r²SCAN run on Zn2MoO4(TeO3) in P21 finished: a = 5.163 Å, lattice parameter b = 8.430 Å, unit-cell edge length c = 7.267 Å, β angle = 99.53 degrees
r2SCAN+rVV10 run on GdPt in Pnma, orthorhombic finished: a = 7.118 Å, lattice parameter b = 4.479 Å, unit-cell edge length c = 5.586 Å [lab value: a = 7.088, b = 4.499, c = 5.591 Å (polycrystal, diffraction, on the paper's own axes)]
BEEF-vdW run on copper diphosphide in P21/c, monoclinic finished: a = 5.832 Å, lattice parameter b = 4.866 Å, unit-cell edge length c = 7.597 Å, β angle = 112.42 degrees [lab value: a = 5.8, b = 4.806, c = 7.526 Å (X-ray diffraction, on the paper's own axes)]
r2SCAN0 run on hexagonal close-packed terbium finished: a = 3.639 Å, unit-cell edge length c = 5.906 Å [lab value: a = 3.599, c = 5.696 Å]
vdW-DF2 run on gamma-tin nitride finished: a = 9.347 Å [lab value: a = 9.037 Å (powder, neutron diffraction)]
r2SCAN+D4 run on chromium diantimonide in Pnnm, orthorhombic finished: a = 6.053 Å, lattice parameter b = 6.914 Å, unit-cell edge length c = 3.302 Å [lab value: a = 6.025, b = 6.871 Å (marcasite, X-ray diffraction, on the paper's own axes)]
r2SCAN0 run on Heusler Pd2ZrAl in Fm-3m, cubic finished: a = 6.399 Å [lab value: a = 6.406 Å (L2_1 Heusler, polycrystal, powder XRD)]
r²SCAN run on Zn2MoO4(SeO3) in P21, monoclinic finished: a = 5.151 Å, lattice parameter b = 8.328 Å, unit-cell edge length c = 7.225 Å, β angle = 98.64 degrees